Formula; Space group; System; Theory; Result; experiment
Hf₄NiAl; I422; point defect Zn_Al, 1 in 4; SG4; density of states within about 0.4 eV of the Fermi energy 1.141 states/eV per atom; -
Hg₂Zn₂SeTe₃ (112̄0) surface; P3m1; 6.6 Å film; DFT (PBEsol); E_vac − E_CBM 3.98 eV; -
Zn₂BiVO₆; P1̄; -; HSE06 hybrid DFT; "calculated widest DOS gap near the Fermi level EF 4.268 eV; calculated energy gap between occupied and unoccupied states 4.268 eV"; band gap 2.4 eV (powder, diffuse reflectance)
MgTiO₃; P1̄; -; HSE06 hybrid DFT; cell volume per atom 14.2 Å3/atom; MgTiO3 (R-3): volume 10.25 Å³/atom (diffraction)
Zr₂Ag; I4/mmm; point defect Pb_Ag, 1 in 9; r2SCAN meta-GGA; "lattice parameter a 3.301 Å; unit-cell parameter c 11.92 Å; average bond length at the dopant site (12 nearest neighbors) 3.183 Å; per-atom volume change ΔV/V0 1.603 %"; -
As₂S₂Se; P2₁/c; -; r2SCAN+D3(BJ); cell volume per atom 24.1 Å3/atom; -
MgLaZn2In; I-4m2; (100) surface, 4.4 Å film; MS0; electron work function 3.51 eV; -
Sr₂NiCu₃Si₂ (112̄0) surface; P3m1; 10.2 Å film; r2SCAN meta-GGA; "mean nearest-neighbour (NN) spacing 2.505 Å; separation of the film's two opposite outermost atomic planes 9.169 Å; smallest interatomic separation 2.248 Å"; -
In2GaN3; P-4m2; neutral N vacancy (site 1 of 3), 48-atom cell, from the pure elements; MACE-MPA-0+D3(BJ) (machine-learned potential); formation enthalpy 1.99 eV; -
Cr₉Li₂Si₁₆; P1; close pair; r2SCAN+rVV10; "total magnetic moment per cell 6 Bohr magnetons; maximum atom-resolved spin moment 1.345 Bohr magnetons"; -
CoPdSb₂ (101̄0) surface; P3̄m1; 10.3 Å film; HISS; calculated VBM–CBM gap 0.00 eV; -
Cd₃HgZn₂Se₆; Cm; point defect V_Se[0] (next to 2 Cd, 1 Hg and 1 Zn), 36-atom cell; HSE06 hybrid DFT; "average outward displacement of the defect's nearest neighbors -0.247 Å; largest displacement of a host atom 1.475 Å"; -